DFT results

## Cd5Zn2Se7 [R3m]
Stillinger-Weber (force field) results
remark: without LO-TO splitting
top optical phonon: 312 cm⁻¹

## C₁₀H₄F₃NO₂S [P2₁/c], at a pressure of 6 GPa
PET-OMat-S+D3(BJ) (machine-learned potential) results
volume: 8.9 Å³ per atom
expt.: C10H4F3NO2S (P21/c) at ambient pressure: volume = 11.35 Å³/atom (120 K, diffraction)